DFT results

GGA-PBEsol predicts that Cu<sub>2</sub>ScAlO<sub>4</sub> (space group P-3m1, trigonal) has a lattice constant a of 3.028 Å and a unit-cell parameter c of 11.41 Å. r²SCAN predicts that a cadmium-on-silver substitution (Cd<sub>Ag</sub>) in AgCu<sub>2</sub> (space group P-3m1, trigonal) (1 in every 9 substituted) has a lattice constant a of 2.733 Å, a unit-cell parameter c of 6.366 Å, a mean distance between the dopant and its 12 nearest neighbours of 2.739 Å and a relative change in volume per atom of 0.718 %. PBE+D3(BJ) predicts that a tellurium-on-bromine substitution (Te<sub>Br</sub>) in demicheleite-(Br) (BiSBr) (space group Pnma, orthorhombic) (x_Te = 12.5%) has a lattice constant a of 8.195 Å, a length of lattice vector b of 4.068 Å, a unit-cell parameter c of 9.686 Å, a mean distance between the dopant and its 2 nearest neighbours of 3.102 Å and a relative change in volume per atom of 0.495 %. GGA-PBEsol gives a silicon-on-aluminum substitution (Si<sub>Al</sub>) (next to 1 As and 3 Sb) in Al<sub>2</sub>AsSb (space group R3m, rhombohedral) (1 in every 14 substituted) a lattice constant a of 4.178 Å, a unit-cell parameter c of 20.52 Å, a mean distance between the dopant and its 4 nearest neighbours of 2.530 Å and a relative change in volume per atom of -0.752 %. GGA-PBEsol predicts that FePt3Ni2 (space group P4/mmm) has a lattice constant a of 2.680 Å, a unit-cell parameter c of 10.88 Å, a crystallographic density D<sub>x</sub> of 16.12 g/cm3, an average nearest-neighbor distance of 2.616 Å and an average nearest-neighbor distance around Fe (CN = 12) of 2.651 Å. r²SCAN gives a silicon-on-aluminum substitution (Si<sub>Al</sub>) (site 2 of 2) in α-Li<sub>3</sub>AlH<sub>6</sub> (1 in every 4 substituted) a lattice constant a of 7.922 Å, a unit-cell parameter c of 9.501 Å, a mean distance between the dopant and its 6 nearest neighbours of 1.645 Å and a relative change in volume per atom of 0.384 %. GGA-PBE gives Au<sub>2</sub>PbP<sub>2</sub> (space group Cmcm, orthorhombic) a lattice constant a of 3.309 Å, a length of lattice vector b of 11.54 Å and a unit-cell parameter c of 11.33 Å. When it is measured, a = 3.236, b = 11.371, c = 11.218 Å (X-ray diffraction, on the paper's own axes). DFT-LDA predicts that a silver-on-lithium substitution (Ag<sub>Li</sub>) in LiHg<sub>3</sub> (space group P6<sub>3</sub>/mmc, hexagonal) (1 in every 6 substituted) has a lattice constant a of 6.163 Å, a unit-cell parameter c of 4.718 Å, a mean distance between the dopant and its 12 nearest neighbours of 3.023 Å and a relative change in volume per atom of 0.421 %. DFT-LDA gives Hg incorporated on the Sc sublattice in Al₂ScYO₆ (space group R3) (1-in-4 replacement) a lattice constant a of 5.189 Å, a unit-cell parameter c of 13.37 Å, a mean distance between the dopant and its 6 nearest neighbours of 2.262 Å and a relative change in volume per atom of 1.590 %. GGA-PBE predicts that an oxygen-on-nitrogen substitution (O<sub>N</sub>) in Zr<sub>4</sub>C<sub>3</sub>N (space group R-3m, rhombohedral) (1 in every 4 substituted) has a lattice constant a of 3.317 Å, a unit-cell parameter c of 32.40 Å, a mean distance between the dopant and its 6 nearest neighbours of 2.402 Å and a relative change in volume per atom of 0.153 %. GGA-PBEsol predicts that a zinc-on-aluminum substitution (Zn<sub>Al</sub>) in GaAlN<sub>2</sub> (space group C222, orthorhombic) (-1.5% biaxial strain in the (110) plane (cubic {100}), 1 in 8 substituted) has a lattice constant a of 4.377 Å, a length of lattice vector b of 4.542 Å, a unit-cell parameter c of 4.356 Å, a mean distance between the dopant and its 4 nearest neighbours of 1.990 Å and a relative change in volume per atom of 0.626 %. GGA-PBE gives wurtzite MgTe a lattice constant a of 4.607 Å and a unit-cell parameter c of 7.499 Å. Experiment gives it a = 4.54, c = 7.39 Å (wurtzite, 298 K).